Calculated properties

- tetragonal barium molybdate: r2SCAN+U magnetic moment 0.00 Bohr magnetons per atom
- Rh2UO6 in P-31m: r2SCAN+U crystallographic density Dx 8.55 g/cm^3, energy above the convex hull of competing phases 49 meV per atom
- OH2SeCl2 in P1: r2SCAN+D4 phonon frequency with the largest IR intensity 3572 cm-1, IR intensity of the strongest mode 1421 km/mol per formula unit, volume-normalized sum of all IR mode intensities 30.27 km/mol per Å³, highest Γ-point phonon frequency without LO–TO splitting 3652 cm-1
- MnCl2·2H2O in C2/m: r2SCAN+U+rVV10 formation energy per atom -1.29 eV per atom; vs expt.: formation enthalpy -261 kcal/mol for MnCl2(H2O)2 (298 K)
- lithium hexafluoroplumbate in P-31m: r2SCAN+rVV10 decomposition energy per F2 released 3.47 eV per molecule, first-stage gravimetric F2 release capacity 11.3 %
- mercuric fluoride in P-62m: r2SCAN+rVV10 crystallographic density Dx 10.48 g/cm^3, cohesive energy per atom 2.49 eV per atom; vs expt.: HgF2 (Fm-3m): cohesive energy 2.25 eV per atom (heats of formation)
- A15 Nb3Ga: DFT-r2SCAN theoretical VBM–CBM gap 0.00 eV; vs expt.: band gap 0 eV (a metal, no gap)
- LaNi3O4 in Pm-3n: DFT-PBE theoretical VBM–CBM gap 0.00 eV
- NiTa3S6 in P6322: r2SCAN+rVV10 largest local moment 1.16 μB, saturation magnetization 0.00 T, spin polarization ratio at the Fermi energy (absolute value) 0.0 %, magnetic energy difference ΔE = E_other − EFM (lowest-energy other order) -17 meV per magnetic atom
- LiAuCl2 in R-3m, gap: HSE06, wavelength: 589, thickness: 500: PBE with spin-orbit coupling, by independent particles and with the shift to HSE06's gap, at long wavelengths static refractive index (independent-particle approximation with spin-orbit coupling) 2.04, zero-frequency IPA birefringence including spin–orbit interaction 0.176
- Rb2K2ZnP2 in R-3m: LAK magnetic moment 0.00 Bohr magnetons per atom
- BaCuScTe3 in Cmcm: DFT-r2SCAN theoretical VBM–CBM gap 0.48 eV
- rocksalt cadmium sulfide: r2SCAN+rVV10 average volume per atom 20.0 Å³ per atom; vs expt.: CdS (F-43m): volume 24.81 Å³/atom (diffraction)
- Ba3IrBr3 in Pm-3m: r2SCAN+rVV10 magnetic moment 0.00 Bohr magnetons per atom
- CdPt3S4 in Pmmm: DFT-r2SCAN crystallographic density Dx 8.33 g/cm^3, energy above the convex hull of competing phases 98 meV per atom, cohesive energy per atom 4.25 eV per atom
- Ti4AlAs in I422: DFT-r2SCAN formation energy per atom -0.58 eV per atom
- Fe3CrO6 in Cm: r2SCAN+U crystallographic density Dx 4.79 g/cm^3, energy above the convex hull of competing phases 48 meV per atom
- 8H-Ba2CrTaO6: r2SCAN+U crystallographic density Dx 7.43 g/cm^3, energy above the convex hull of competing phases -68 meV per atom
- Cs2NaScI6 in Fm-3m: r2SCAN+rVV10 magnetic moment 0.00 Bohr magnetons per atom
- bismuth tantalate in P2/c: DFT-r2SCAN crystallographic density Dx 9.43 g/cm^3, energy above the convex hull of competing phases 30 meV per atom, cohesive energy per atom 6.00 eV per atom; vs expt.: BiTaO4 (phase not stated): density 9.149 g/cm³ (from XRD lattice parameters)
- MnCo2As in I-4: DFT-r2SCAN crystallographic density Dx 7.99 g/cm^3, energy above the convex hull of competing phases 188 meV per atom, cohesive energy per atom 3.95 eV per atom, electronic density of states at the Fermi level N(EF) 0.30 per eV per atom
- La2HgBi4 in P-4m2: DFT-r2SCAN magnetic moment 0.00 Bohr magnetons per atom
- MgRu2O6 in P4_2/mnm, element: Ru: PBEsol+U+V (U and V by linear response) maximum atomic moment m_max within PBEsol+U+V 1.43 μB
- LuScFeNi6 in R-3m: DFT-r2SCAN formation energy per atom -0.34 eV per atom